DFT results

1. phase II CsNO3: revPBE+D3 lattice parameter along the a axis 11.229 Å, unit-cell parameter c 7.939 Å [observed: a = 10.902, c = 7.74 Å (diffraction)]
2. Cu2CoSnS4 in I-42m: PBE0 lattice parameter along the a axis 5.415 Å, unit-cell parameter c 10.875 Å [observed: a = 5.399 Å (tetragonal)]
3. perovskite CaSnO3: RPBE lattice parameter along the a axis 5.797 Å, b-axis lattice constant 8.073 Å, unit-cell parameter c 5.630 Å [observed: a = 3.93 Å (perovskite, cubic or pseudocubic cell, on the paper's own axes)]
4. Ni31Si12 in P321: r2SCAN0 lattice parameter along the a axis 6.567 Å, unit-cell parameter c 12.236 Å [observed: a = 6.671, c = 12.288 Å (diffraction)]
5. Bi3(TeO6)(BO3) in P63: revTPSS lattice parameter along the a axis 8.827 Å, unit-cell parameter c 5.825 Å [observed: a = 8.751, c = 5.898 Å (293 K, diffraction)]
6. Y5Pb3 in P63/mcm: SCAN lattice parameter along the a axis 8.999 Å, unit-cell parameter c 6.644 Å
7. A15 Nb3Ge in Pm-3n: DFT-r2SCAN lattice parameter along the a axis 5.144 Å [observed: a = 5.166 Å (β-W)]
8. farringtonite Mg3(PO4)2: HSEsol lattice parameter along the a axis 5.058 Å, b-axis lattice constant 8.175 Å, unit-cell parameter c 8.804 Å, unit cell parameter beta 120.81 deg [observed: a = 5.079 Å (298 K, powder XRD, on the paper's own axes)]